First-principles data

zinc-blende CdS (F-43m)
functional: PET-OMAD-S (machine-learned potential)
atomic volume: 25 Å³ per atom
lab value: volume = 24.81 Å³/atom (diffraction)

orthorhombic ordered GeS0.5Te0.5 (Pmn2_1)
functional: r2SCAN+rVV10
atomic volume: 25 Å³ per atom

orthorhombic AlHfNb (Imma)
functional: r2SCAN+SOC
atomic volume: 19 Å³ per atom

orthorhombic Fe2BC (Amm2)
functional: HSE06
atomic volume: 9 Å³ per atom